First-principles data

PBE0@PBE predicts that Al2InAs3 (space group I-4m2, tetragonal) has a calculated smallest direct gap of 2.407 eV.
GW (G0W0@PBE) predicts that GaInN2 (space group P3m1, trigonal) has a calculated smallest direct gap of 0.758 eV. Experiment gives In0.5Ga0.5N (alloy, wurtzite, P63mc) a band gap of 1.75 eV (film, 295 K, optical absorption).
LDA predicts that AlIn3P4 (space group P-43m) has a calculated smallest direct gap of 1.233 eV. In the lab, AlIn3P4 (alloy, P63mc) shows a band gap of 2.05 eV (nanostructure, 300 K, cathodoluminescence).
r²SCAN predicts that MoWSe3Te (space group P3m1, trigonal) has a calculated smallest direct gap of 0.774 eV.
HSE06@PBE predicts that GaAsP2Se6 (space group P2_1, monoclinic) has a calculated smallest direct gap of 1.162 eV.
LDA predicts that cesium tetrabromomercurate (space group P2_1, monoclinic) has a calculated smallest direct gap of 2.250 eV.
HSE06 predicts that lanthanum dititanate pyrochlore (+2% biaxial strain in the (001) plane, other dimensions held) has a calculated smallest direct gap of 4.266 eV. Experimentally, unstrained La2Ti2O7 (monoclinic perovskite, P21) has a band gap of 3.8 eV.
HSE06@PBE predicts that Rb2CaH4 (space group I4/mmm) (-3% biaxial strain in the (110) plane) has a calculated smallest direct gap of 4.471 eV.
HSE06 predicts that a freestanding sheet of MgCdCl4 (+3.2% biaxial strain in its plane) has a calculated smallest direct gap of 5.490 eV.
PBE0 gives half-Heusler titanium cobalt antimonide (space group F-43m, cubic) (+1.2% uniaxial strain along [110]) a calculated smallest direct gap of 3.174 eV.
GGA-PBE gives SnHfS4 (space group P-3m1, trigonal) a calculated smallest direct gap of 1.641 eV.
HSE06@PBE gives ZrHfSi2O8 (space group I-4m2, tetragonal) (-3% biaxial strain in the (001) plane) a calculated smallest direct gap of 7.652 eV.
GGA-PBE gives Al5Y2BN8 (space group P3m1, trigonal) (at 6 GPa) a calculated smallest direct gap of 2.430 eV.
GW (G0W0@PBE) predicts that antiperovskite lithium oxychloride has a calculated smallest direct gap of 7.198 eV.
GW (G0W0@PBE) predicts that LiI (space group P63mc) (+2.4% biaxial strain in the (0001) plane, other dimensions held) has a calculated smallest direct gap of 6.299 eV. Experiment gives LiI (P63mc) an optical gap of 6.12 eV (film, exciton spectrum).
SCAN predicts that Ba3GeSe4 (space group P4/mmm) (on the lattice of Pb3GeSe4) has a calculated smallest direct gap of 1.205 eV.
GW (G0W0@PBE) predicts that rhombohedral bismuth selenide has a calculated smallest direct gap of 0.412 eV. In experiments on Bi2Se3 (R-3m), the band gap is 0.3 eV (rhombohedral, single crystal).
r²SCAN predicts that Sn2LaKO6 (space group P4/mmm, tetragonal) (+2% biaxial strain in the (001) plane) has a calculated smallest direct gap of 2.527 eV.
PBE0@PBE predicts that magnesium germanium phosphide (space group Pna2_1, orthorhombic) has a calculated smallest direct gap of 3.020 eV. When MgGeP2 (sphalerite, F-43m) is measured, the band gap is 2.0 eV.
GGA-PBEsol gives TiZrBa2O6 (space group Fm-3m, cubic) (started as Fm-3m) a calculated smallest direct gap of 2.336 eV.
LDA gives zinc chloride (space group R-3m, rhombohedral) a calculated smallest direct gap of 3.997 eV.
AM05 gives Ti2CaSrO6 (space group Fm-3m, cubic) a calculated smallest direct gap of 1.837 eV.
LDA gives In3AlN4 (space group Cm, monoclinic) (-2.25% biaxial strain in the (010) plane, other dimensions held) a calculated smallest direct gap of 0.723 eV.
HSE06@PBE predicts that LaRbS2 (space group R-3m, rhombohedral) (+2.4% biaxial strain in the (10-10) plane) has a calculated smallest direct gap of 3.804 eV.
r2SCAN+D3(BJ) predicts that CdK2F2Cl2 (space group I4/mmm, tetragonal) has a calculated smallest direct gap of 5.261 eV.
GW (G0W0@PBE) predicts that AlGaIn2N4 (space group Cm, monoclinic) has a calculated smallest direct gap of 1.307 eV.
SCAN gives Mo2SeTe3 (space group P3m1, trigonal) (+0.75% biaxial strain in the (0001) plane) a calculated smallest direct gap of 0.797 eV.
GGA-PBE gives TaO2H (space group P4/mmm) a calculated smallest direct gap of 1.523 eV.
LDA (VWN) gives rutile germanium dioxide a calculated smallest direct gap of 1.288 eV. In experiments on it, the band gap is 4.6 eV (rutile, single crystal, spectroscopic ellipsometry).
HSE06 predicts that cubic SrZrO3 (space group Pm-3m) has a calculated smallest direct gap of 5.295 eV.
HSE06@PBE predicts that SnSiO4 (space group P2, monoclinic) (+2% biaxial strain in the (001) plane, other dimensions held) has a calculated smallest direct gap of 4.414 eV.
LDA predicts that SnSi4C5 (space group I-4m2) (-1.5% biaxial strain in the (100) plane) has a calculated smallest direct gap of 0.966 eV.